{"compound": "TiAl", "space_group": "P4/nmm", "system": "(100) surface, 7.0 Å film", "method": "r²SCAN", "electronic density of states near the Fermi level (within about 0.2 eV) [states/eV per atom]": 0.821}
{"compound": "tetragonal ordered CsBr0.5I0.5", "space_group": "P4/mmm", "method": "GGA-PBEsol", "lattice parameter a [Å]": 4.378, "c-axis length [Å]": 8.777, "mass per unit volume [g cm⁻³]": 4.665, "average nearest-neighbour interatomic distance [Å]": 3.762, "mean separation ⟨d⟩ between cesium and its 14 closest neighbors [Å]": 4.047}
{"compound": "1T-PtSSe", "system": "2D sheet, 3-layer stack", "method": "GGA-PBE", "remark": "doubtful", "electronic density of states near the Fermi level (within about 0.2 eV) [states/eV per atom]": 0.134}
{"compound": "Si3GeSn2", "space_group": "Imm2", "system": "(010) surface, 8.3 Å film, hydrogen-capped", "method": "HSE06@PBE", "conduction band minimum below the vacuum level [eV]": 3.41}
{"compound": "monoclinic LaY5Ta2O14", "space_group": "C2/m", "method": "r²SCAN", "remark": "doubtful", "me* [m₀]": 1.79}
{"compound": "wurtzite BP (10-10) surface", "space_group": "P6_3mc", "system": "11.0 Å thin film", "method": "HSE06+D3(BJ)", "theoretical Eg (direct) [eV]": 2.309, "measured": "BP (F-43m): smallest direct gap 4.25 eV (film, photo- and electroreflectance)"}
{"compound": "TiTaTe4", "space_group": "P-3m1", "system": "neutral Te vacancy (next to 3 Ta), 24-atom cell", "method": "PBE+D3(BJ)", "avg. 1NN radial relaxation around the defect (+ outward, − inward) [Å]": -0.317, "largest host-atom relaxation distance [Å]": 0.410}
{"compound": "corundum-type Ti2O3", "space_group": "R-3c", "system": "(0001) surface, 9.3 Å film", "method": "PET-OMat-S (machine-learned potential)", "E_surf [J m-2]": 1.23}